{"compound": "TiNb4CN4", "space_group": "C2/m, no. 12", "system": "+3% uniaxial strain parallel to [100]", "method": "DFT-LDA", "average volume per atom [Å³ per atom]": 10.4}
{"compound": "Pd2CuAg", "space_group": "C2/m, no. 12", "method": "PET-OMat-S (machine-learned potential)", "average volume per atom [Å³ per atom]": 15.1}
{"compound": "WTiSi2", "space_group": "Pmc21, no. 26", "system": "+3% isotropic strain within the (001) plane", "method": "DFT (PBEsol)", "average volume per atom [Å³ per atom]": 14.6}
{"compound": "KNbCl6", "space_group": "I-4m2", "method": "PBE+D3(BJ)", "average volume per atom [Å³ per atom]": 29.5}
{"compound": "Hg4Se3Te", "space_group": "P3m1", "method": "DFT (PBEsol)", "average volume per atom [Å³ per atom]": 30.4}
{"compound": "Rb2AgFe3F12", "space_group": "C2/m, no. 12", "method": "PBE+U", "average volume per atom [Å³ per atom]": 16.7}
{"compound": "HfSn3S8", "space_group": "R-3m, no. 166", "system": "-0.5% uniaxial strain parallel to [1-100]", "method": "PET-OMat-S+D3(BJ) (machine-learned potential)", "average volume per atom [Å³ per atom]": 22.8}
{"compound": "NiCuAl", "space_group": "I4mm, no. 107", "system": "-1% isotropic strain within the (100) plane", "method": "DFT (PBE)", "average volume per atom [Å³ per atom]": 12.2}
{"compound": "rhombohedral BaTiO3", "method": "rigid-ion Morse (force field)", "remark": "doubtful", "average volume per atom [Å³ per atom]": 12.8, "expt.": "volume 12.84 Å³/atom (diffraction)"}
{"compound": "Lu2CoAl8", "space_group": "P4/mmm", "method": "PET-OMat-S (machine-learned potential)", "average volume per atom [Å³ per atom]": 17.5}
{"compound": "Si3Ge8C", "space_group": "Pm, no. 6", "method": "GFN1-xTB (tight binding)", "average volume per atom [Å³ per atom]": 21.3}
{"compound": "zinc blende GaBi", "space_group": "F-43m, no. 216", "system": "-0.8% uniaxial strain parallel to [001]", "method": "DFT (PBEsol)", "average volume per atom [Å³ per atom]": 31.7}
{"compound": "ordered W0.5Mo0.5O3", "space_group": "P4mm, no. 99", "method": "vdW-DF2", "average volume per atom [Å³ per atom]": 15.1}
{"compound": "V5B2Si", "space_group": "I4/mcm, no. 140", "system": "+1.6% isotropic strain within the (100) plane", "method": "DFT (r2SCAN)", "average volume per atom [Å³ per atom]": 11.4, "expt.": "unstrained V5B2Si (I4/mcm): volume 11.38 Å³/atom (diffraction)"}
{"compound": "pyrochlore Cd2Ta2O7", "system": "-3% isotropic strain within the (001) plane", "method": "DFT (PBEsol)", "average volume per atom [Å³ per atom]": 12.3, "expt.": "unstrained Cd2Ta2O7 (Fd-3m): volume 12.71 Å³/atom (diffraction)"}
{"compound": "Zr2CN", "space_group": "R-3m", "method": "DFT (PBEsol)", "average volume per atom [Å³ per atom]": 12.3}